First-principles data

formula & space group & experiment & functional & remark & highest Γ-point phonon frequency [cm⁻¹] \\
\hline
2H-niobium(IV) sulfide & No. 194 & NbS2 (3-layer polytype, R3m): highest zone-centre phonon = 450 cm⁻¹ (Raman spectroscopy) & GFN1-xTB (tight binding) & doubtful: it relaxed to a cell whose proportions differ from the given one's by over 8%; without LO-TO splitting & 352 \\